First-principles data

cubic CsSnI3 (space group Pm-3m), -1.6% biaxial strain in the (111) plane
functional: GGA-PBE
volume: 49.5 Å^3/atom
experimental value: unstrained CsSnI3 (Pnma): volume 43.59 Å³/atom (300 K, diffraction)

cubic CsPbF3 (space group Pm-3m)
functional: GGA-PBEsol
volume: 22.2 Å^3/atom
experimental value: volume 21.77 Å³/atom (diffraction)